## Al3InAs2Sb2 (#160), under biaxial strain of -3% in the (0001) plane
r²SCAN+SOC results
volume: 26 Å³/atom

## ZnHg2SeTe2 (#8)
PET-OMat-S (machine-learned potential) results
volume: 32 Å³/atom

## TaYB4 (#191)
PET-OMat-S (machine-learned potential) results
volume: 10 Å³/atom

## Hg6SeTe5 (#25)
PET-MAD-S 1.6 (machine-learned potential) results
volume: 35 Å³/atom

## CuAuLaCa (#156)
DFT-LDA results
volume: 25 Å³/atom

## SnAuAg4 (#5), -3.6% uniaxial strain parallel to [001]
PET-MAD-S 1.6 (machine-learned potential) results
volume: 18 Å³/atom

## Bi2Pb3Se6 (#166)
rVV10 results
volume: 30 Å³/atom

## SnSi6C (Pm), -2.25% biaxial strain in the (100) plane
HISS results
volume: 18 Å³/atom

## TiTe3 (#123)
r²SCAN results
volume: 29 Å³/atom

## KMgAgTe2 (I-4m2)
DFT-LDA results
volume: 28 Å³/atom

## rhombohedral TiBaO3
rigid-ion Morse (force field) results
remark: doubtful
volume: 13 Å³/atom
expt.: volume 12.85 Å³/atom (diffraction)

## Pt2AgGa2 (P-3m1)
GGA-PBEsol results
volume: 17 Å³/atom

## C54 TiSi2 (Fddd)
HSE results
volume: 14 Å³/atom
expt.: volume 14.14 Å³/atom (diffraction)

## chalcopyrite ZnSnN2 (I-42d), +0.5% biaxial strain in the (001) plane
PET-MAD-S 1.6 (machine-learned potential) results
volume: 14 Å³/atom

## La2NCl (#166)
LAK results
volume: 23 Å³/atom

## Au3AsSe4 (P-43m)
SCAN results
volume: 22 Å³/atom

## In5N2P2As (#160)
r²SCAN+SOC results
volume: 22 Å³/atom

## Al4ZnSb4S (#160)
PET-OMat-S (machine-learned potential) results
volume: 28 Å³/atom

## SnGe2 (#164), under biaxial strain of +1% in the (0001) plane
HSE12 results
volume: 27 Å³/atom

## In4AlSb5 (R3m)
HSE results
volume: 34 Å³/atom

## Al5InN6 (#156)
PET-OMat-S (machine-learned potential) results
volume: 11 Å³/atom

## YTaO4 (P4/nbm)
HSE results
volume: 12 Å³/atom
expt.: YTaO4 (P2/c): volume 12.21 Å³/atom (diffraction)

## CaH2 (Fm-3m)
r²SCAN results
volume: 13 Å³/atom
expt.: CaH2 (Pnma): volume 11.98 Å³/atom (diffraction)

## ScGaAlN3 (P3m1)
PET-MAD-S 1.6 (machine-learned potential) results
volume: 10 Å³/atom